Simulation summary

| formula | space group | system | expt. | method | remark | result |
|---|---|---|---|---|---|---|
| LaFePtSi₂ | I-4m2 | - | - | PBE | - | density of states within about 0.2 eV of the Fermi level 0.558 states/eV per atom |
| CuAl₃ | R-3m | - | - | PBEsol | - | density of states within about 0.2 eV of the Fermi level 0.361 states/eV per atom |
| Pt4SSeTe6 | P3m1 | - | - | rev-vdW-DF2 | - | volume 24.3 Å³ per atom |
| Na2Be3S4 | P-6m2 | +2.4% biaxial strain in the (0001) plane, other dimensions held | - | PBEsol | - | electron effective mass 0.58 electron masses |
| SiC | P3m1 | - | SiC (3C, F-43m): smallest direct gap 6.0 eV (298 K) | HSE06 | - | theoretical smallest direct gap 3.926 eV |
| W4BS | I-4m2 | - | - | PBE | - | formation energy 0.40 eV per atom |
| Li3As | P63/mmc | - | formation enthalpy -340 kJ/mol | PBE | - | formation energy -0.72 eV per atom |
| Mg₂GeSiN₄ | I-4 | under 2.5 GPa pressure | - | PBEsol | - | volume 11.0 Å³ per atom |
| gamma-cuprous bromide | F-43m | +3% isotropic strain within the (001) plane | unstrained CuBr (F-43m): highest zone-centre phonon 138 cm⁻¹ (single crystal, 80 K, Raman) | PBEsol | without LO-TO splitting | highest zone-center phonon 143 cm⁻¹ |
| Au₃Pd₄Sn₂ | P-3m1 | keeping the Au₃In₄Sn₂ lattice | - | PBEsol | - | density of states within about 0.2 eV of the Fermi level 0.446 states/eV per atom |
| RbMgHBr₂ | Pmmm | - | - | PBEsol | - | formation energy -1.24 eV per atom |
| Ga₂AlP₂As | P3m1 | - | - | PBE | - | bulk modulus 73 GPa |